Calculated properties

## LuAuSSe [R-3m]
r²SCAN+D4 results
cell volume per atom: 22.2 Å^3/atom

## Ca<sub>2</sub>PCl [R-3m]
PET-OMat-S (machine-learned potential) results
ΔE<sub>f</sub>: -1.74 eV/atom

## H<sub>4</sub>NF [P6<sub>3</sub>mc], pressurized to 12 GPa
HSE06 results
calculated E<sub>g</sub> (direct): 8.244 eV

## La<sub>2</sub>PdAl<sub>6</sub> [P-3m1]
GGA-PBEsol results
cell volume per atom: 20.2 Å^3/atom

## CaAg<sub>2</sub> [Imma], ε<sub>biax</sub> = -3% in the (010) plane
GGA-PBEsol results
near-Fermi-level density of states (DOS, window half-width ≈ 0.2 eV): 0.388 states/eV per atom
strain energy per atom: 17.66 meV/atom
mean in-plane normal stress in the tension-positive convention: -4.412 GPa

## MgY<sub>3</sub>N [Pm-3m], ε<sub>biax</sub> = -3% in the (001) plane
GGA-PBEsol results
wavenumber of the lowest-lying optical phonon at the Brillouin zone centre (negative if imaginary): 118.2 1/cm

## Mg<sub>3</sub>Y<sub>6</sub>Cu<sub>2</sub>Ni [Cmmm], ε<sub>biax</sub> = +0.5% in the (010) plane
r²SCAN results
longest Ni–X distance (X = first-shell neighbor): 2.962 Å
(010) out-of-plane strain: -0.462 %

## ordered GdCoSi<sub>2.5</sub>Ge<sub>0.5</sub> [Amm2]
GGA-PBEsol results
cell volume per atom: 15.6 Å^3/atom

## RuIn3 [P42/mnm], +2.4% uniaxial strain along [110]
GGA-PBEsol results
wavenumber of the lowest-lying optical phonon at the Brillouin zone centre (negative if imaginary): 49.80 1/cm

## B19 MoRh
GGA-PBEsol results
ΔE<sub>f</sub>: -0.22 eV/atom

## LiCaAs [P4/nmm]
DD-r²SCANH results
calculated band-gap energy: 2.21 eV

## SRO (SrRuO<sub>3</sub>) [Imma]
r²SCAN results
cell volume per atom: 12.1 Å^3/atom
measured: SrRuO3 (Pnma): volume = 12.08 Å³/atom (diffraction)

## PbSi<sub>4</sub>C<sub>5</sub> [I-4]
GGA-PBEsol results
incompressibility: 194 GPa

## Ba<sub>4</sub>Tl<sub>3</sub>InSb<sub>4</sub> [Cm]
GGA-PBEsol results
remark: doubtful
ε<sub>∞</sub> (isotropic average): 14.99
orientationally averaged refractive index in the long-wavelength limit: 3.871

## Na<sub>2</sub>NiO<sub>2</sub> [R-3m]
HISS results
remark: doubtful: it relaxed to a cell whose proportions differ from the given one's by over 8%
maximum site-projected spin moment: 1.764 μ_B

## Ga<sub>3</sub>SbNAs<sub>3</sub> [Pmm2]
HSE06 results
near-Fermi-level density of states (DOS, window half-width ≈ 0.2 eV): 0.263 states/eV per atom

## ScGaAlN<sub>3</sub> [P3m1], under biaxial strain of +1.5% in the (0001) plane, other dimensions fixed
HSE06 results
calculated band-gap energy: 2.54 eV

## ordered Mg<sub>0.5</sub>Hg<sub>0.5</sub>PbAs<sub>1.5</sub>P<sub>0.5</sub> [P1], same cell size and shape as MgHgSn<sub>2</sub>As<sub>3</sub>P
HISS results
calculated band-gap energy: 0.30 eV

## InGaBAlAs4 [Pm]
rev-vdW-DF2 results
remark: doubtful: it includes the strain energy of another functional's geometry
ΔE<sub>f</sub>: -0.07 eV/atom

## BaScZn<sub>2</sub>Ge<sub>2</sub> [P-3m1]
AM05 results
cell volume per atom: 21.4 Å^3/atom

## Ca2Rh3Pd [R-3m]
r²SCAN results
near-Fermi-level density of states (DOS, window half-width ≈ 0.2 eV): 0.813 states/eV per atom

## ScAg<sub>2</sub>Al<sub>3</sub> [P6/mmm]
AM05 results
near-Fermi-level density of states (DOS, window half-width ≈ 0.2 eV): 0.292 states/eV per atom

## ordered ZnS<sub>0.25</sub>Se<sub>0.25</sub>Te<sub>0.5</sub> [R3m]
HSE06 results
calculated band-gap energy: 1.40 eV

## hexagonal Mn<sub>3</sub>Ge [P6<sub>3</sub>/mmc], ε<sub>biax</sub> = +2.4% in the (11-20) plane
HSE06 results
calculated band-gap energy: 0.00 eV
measured: unstrained Mn3Ge (phase not stated): band gap = 0 eV (a metal, no gap)

## SnGeC [F222]
WC results
near-Fermi-level density of states (DOS, window half-width ≈ 0.4 eV): 0.363 states/eV per atom

## TlHgInCl<sub>6</sub> [P312]
DD-r²SCANH results
calculated E<sub>g</sub> (direct): 5.543 eV

## ordered Mg<sub>0.4</sub>Hg<sub>0.2</sub>Zn<sub>0.4</sub>Se [I-4m2]
GGA-PBEsol results
C<sub>13</sub>: 46.99 GPa
C<sub>33</sub>: 71.04 GPa
C<sub>44</sub>: 26.01 GPa
Poisson's ratio (Voigt–Reuss–Hill average): 0.345
v<sub>L</sub> (polycrystal): 3.941 km s⁻¹
shear sound speed (polycrystalline): 1.919 km s⁻¹

## Rb<sub>2</sub>MnCl<sub>4</sub>Br<sub>2</sub> [I4/mmm], same cell size and shape as K<sub>2</sub>MnCl<sub>4</sub>Br<sub>2</sub>
rSCAN results
maximum site-projected spin moment: 3.114 μ_B

## W<sub>8</sub>Al<sub>3</sub>B [P422]
MACE-MPA-0 (machine-learned potential) results
cell volume per atom: 14.5 Å^3/atom

## trigonal WVS₃Se [P3m1]
SCAN+rVV10 results
magnetization M: 0.15 Bohr magnetons per atom

## PbGe<sub>3</sub> [R-3m]
LDA results
calculated band-gap energy: 0.00 eV

## ordered Cs<sub>0.5</sub>RbNa<sub>1.5</sub>As [R-3m]
HSE06 results
remark: without LO-TO splitting
highest optical phonon frequency at Γ: 272 1/cm